[r²SCAN] rhombohedral TiGeO₄ (#166): formation energy = -2.47 eV/atom
[GW (G₀W₀@PBE)] ferroelectric LiNbO3 (R3c), +3% biaxial strain in the (0001) plane: theoretical band gap = 4.87 eV; vs measured: unstrained LiNbO3 (R3c): optical gap = 3.78 eV
[MACE-MPA-0+D3(BJ) (machine-learned potential)] CdCl2-type NiCl2 (R-3m), -3% biaxial strain in the (0001) plane (remark: without LO-TO splitting): highest optical phonon frequency at Γ = 266 cm^-1
[PBE] manganese bromide, freestanding sheet, in the unit cell of MnCl₂: largest atomic spin magnetic moment = 4.407 μB
[PBEsol] orthorhombic AsNbO₄ (#52) (remark: doubtful: it includes the strain energy of another functional's geometry): formation energy = -2.00 eV/atom
[PET-OMat-S (machine-learned potential)] tetragonal ordered CoSi₀.₅Ge₀.₅ (#123), -1% [110] uniaxial strain: V/N = 11.6 A^3/atom
[MACE-MPA-0 (machine-learned potential)] LiFeNbO4 (Imma): V/N = 12.2 A^3/atom
[PBEsol] monoclinic TiPt₂Se₄Te₂ (#12): D_calc = 7.843 g cm⁻³, mean nearest-neighbour (NN) spacing = 2.557 Å, a = 6.401 Å, lattice constant b = 10.94 Å, c lattice constant = 6.309 Å, β (conventional cell) = 104.8 degrees
[PET-MAD-S 1.6 (machine-learned potential)] tetragonal InSrN (#131): isotropic shear modulus μ (Hill approximation) = 35.24 GPa, VRH Young's modulus = 88.64 GPa, stiffness matrix element C11 = 114.3 GPa, stiffness matrix element C12 = 57.43 GPa, stiffness matrix element C13 = 36.97 GPa, stiffness matrix element C33 = 76.61 GPa
[PBEsol] TaV3O8 (Amm2): a = 5.917 Å, lattice constant b = 5.721 Å, c lattice constant = 8.500 Å, D_calc = 5.330 g cm⁻³, mean nearest-neighbour (NN) spacing = 1.819 Å, min. V–1NN distance = 1.680 Å
[PBEsol] FeSi-type osmium monosilicide (#198), (111) in-plane biaxial strain of -1%: V/N = 13.1 A^3/atom; vs measured: unstrained OsSi (P213): volume = 13.22 Å³/atom (diffraction)
[PET-OMat-S (machine-learned potential)] Al4Sb3Bi (Cm): isotropic shear modulus μ (Hill approximation) = 25.57 GPa, VRH Young's modulus = 64.46 GPa, ν (Hill average) = 0.260, longitudinal wave velocity of the polycrystalline aggregate = 4.161 km s⁻¹, transverse acoustic velocity vT in polycrystalline form = 2.368 km s⁻¹, ΘD (elastic) = 249.3 K
[PET-OMat-S (machine-learned potential)] MoSiC2 (P-4m2): lowest Γ-point phonon frequency excluding acoustic modes (imaginary reported as negative) = 210.8 cm^-1
[r²SCAN] wurtzite indium nitride (#186): a = 3.551 Å, c lattice constant = 5.728 Å, D_calc = 6.839 g cm⁻³, mean nearest-neighbour (NN) spacing = 2.163 Å, min. N–1NN distance = 2.163 Å, longest N–neighbour distance in the first coordination sphere = 2.173 Å; vs measured: a = 3.545, c = 5.703 Å (wurtzite, 298 K), density = 6810 kg/m³ (wurtzite, 300 K)
[MACE-MPA-0 (machine-learned potential)] trigonal ordered Al₀.₅In₀.₅GaO₃ (#164): isotropic shear modulus μ (Hill approximation) = 70.99 GPa, VRH Young's modulus = 187.7 GPa, stiffness matrix element C11 = 268.4 GPa, stiffness matrix element C12 = 174.9 GPa, stiffness matrix element C13 = 106.2 GPa, stiffness matrix element C33 = 273.3 GPa
[PBEsol] tetragonal Fe₅Co₂Pt₂Pd (#123): V/N = 12.4 A^3/atom
[SevenNet-l3i5 (machine-learned potential)] Cs2PtAuO6 (Fm-3m): lowest Γ-point phonon frequency excluding acoustic modes (imaginary reported as negative) = -80.33 cm^-1
[PBEsol] orthorhombic Te₂SO₉ (#65), at 16 GPa: theoretical band gap = 0.00 eV
[PBE] LuTbMn4 (F-43m) (remark: doubtful): net magnetization = 1.54 μ_B/atom
[PBEsol] monoclinic BVO (#10): V/N = 12.7 A^3/atom; vs measured: BiVO4 (Pbcn): volume = 13.44 Å³/atom (diffraction)
[PBE] Ti3VO8 (P-4m2), +3% uniaxial strain along [001] (remark: doubtful: the average over energy may be far from the value at the Fermi level itself, and can even change the other way): density of states within about 0.4 eV of the Fermi energy = 0.239 states/eV per atom, spin polarization P close to the Fermi level = 90.42 %
[PBE] orthorhombic HoCrB₃C (#55): a = 5.724 Å, lattice constant b = 11.07 Å, c lattice constant = 3.546 Å
[LDA] tetragonal ordered Zr₀.₅Hf₀.₅O₂ (#88) (remark: doubtful): harmonic average of the effective mass of holes over crystal directions = 1.166 m_e
[r²SCAN] rhombohedral ordered Cd₀.₅Hg₀.₅S₀.₅Te₀.₅ (#160), (0001) in-plane biaxial strain of +3%: lowest Γ-point phonon frequency excluding acoustic modes (imaginary reported as negative) = 17.86 cm^-1